{"formula": "LaPd3Si", "sg": "#99", "xc": "r2SCAN", "volume [Å³ per atom]": 18.8}
{"formula": "CuScW2O8", "sg": "#15", "xc": "HSE06", "calculated least direct gap [eV]": 2.04}
{"formula": "Ba3SrO4", "sg": "#221", "xc": "HSE06", "calculated band gap [eV]": 3.46}
{"formula": "LiMnO4", "sg": "#63", "xc": "r2SCAN+rVV10", "density [g/cm³]": 3.04, "energy above competing phases [meV/atom]": 157, "cohesive energy [eV/atom]": 4.28}
{"formula": "Heusler Co2MnSi", "sg": "#225", "xc": "r2SCAN", "energy of formation [eV per atom]": -0.49, "experiment": "formation enthalpy -169.6 kJ/mol (powder, 298 K, high-temperature direct synthesis calorimetry)"}
{"formula": "TiTa2CO2", "sg": "#38", "xc": "r2SCAN", "energy of formation [eV per atom]": -1.66}
{"formula": "Tl4Al2SiTe2S5", "sg": "#2", "xc": "r2SCAN+rVV10", "volume [Å³ per atom]": 28.2}
{"formula": "YNb3Se6", "sg": "#182", "xc": "r2SCAN", "energy of formation [eV per atom]": -1.34}
{"formula": "Be2In3Al2Si2N9", "sg": "Pna21", "xc": "HSEsol", "volume [Å³ per atom]": 10.6}
{"formula": "RuPtGa3", "sg": "#107", "case": "(1 1 0) slab", "xc": "r2SCAN", "surface energy [J/m²]": 0.99}
{"formula": "Li5Ta6Se12", "sg": "#162", "xc": "a learned potential, on slabs that it relaxed and DFT didn't", "mean surface energy of the equilibrium shape, from slabs that a learned potential relaxed and DFT didn't [J/m²]": 0.87, "share of the equilibrium shape on its main form of face, from slabs that a learned potential relaxed and DFT didn't [%]": 48, "flatness of the equilibrium shape, from slabs that a learned potential relaxed and DFT didn't": 2.19, "elongation of the equilibrium shape, from slabs that a learned potential relaxed and DFT didn't": 1, "sphericity of the equilibrium shape, from slabs that a learned potential relaxed and DFT didn't": 0.83}
{"formula": "Ga5Al3GeO14", "sg": "C2/m", "xc": "r2SCAN", "energy of formation [eV per atom]": -2.45}